According to r²SCANh, claudetite I (As₂O₃) (geometry optimized at the r²SCAN+rVV10 level) has a calculated least direct gap of 5.12 eV. In the lab, it shows a band gap of 4.0 eV (monoclinic).
According to DFT-r2SCAN, YAg₂ (I4/mmm) has a lattice constant c of 9.233 Å. As measured, it has a = 3.701, c = 9.201 Å (MoSi2 type).
At the DFT-HSE06 level, ZrSe3 (P21/m) shows a lattice constant a of 5.475 Å, a lattice constant b of 3.761 Å, a lattice constant c of 10.097 Å and a cell angle β of 97.01 degrees. When ZrSe3 (P21/m) is measured, a = 5.411, b = 3.749, c = 9.44 Å (on the paper's own axes).
At the DFT (LDA) level, Ni₂TaAl (Fm-3m) shows a formation energy of -0.49 eV per atom.
According to r²SCAN0, BaNd2ZnO5 (I4/mcm) has an electronic permittivity of 3.97.
At the HSE06+D3 level, ZnSeO₃ (Pbca) shows a calculated least direct gap of 5.89 eV.
At the PET-OMATPES (a learned potential that was trained on r²SCAN), at its own relaxed structure and not DFT's level, 1T-SnSe2 (P-3m1) shows a volume of 27.8 Å³ per atom. Experiment gives it a volume of 25.73 Å³/atom (diffraction).
According to PBE+U, CaV₂O₆ (C2/m) (remark: it relaxed far from the starting structure) has a static dielectric constant of 11.4. In the lab, it shows a static permittivity of 10.2 (ceramic, microwave frequency).
At the DFT-r2SCAN level, CeB₄ (P4/mbm) shows a volume of 10.5 Å³ per atom. In the lab, it shows a volume of 10.62 Å³/atom (diffraction).
According to HSE06+D3, CeRu₂Si₂ (I4/mmm) (remark: in its own antiferromagnetic order) has a net magnetic moment of 0.00 μB per atom.
At the CAM-B3LYP level, Tl₂BiP₂S₇ (C2/c) (geometry optimized at the r²SCAN+rVV10 level) shows a calculated least direct gap of 5.45 eV.
According to revPBE, YbP (Fm-3m) has a net magnetic moment of 0.00 μB per atom.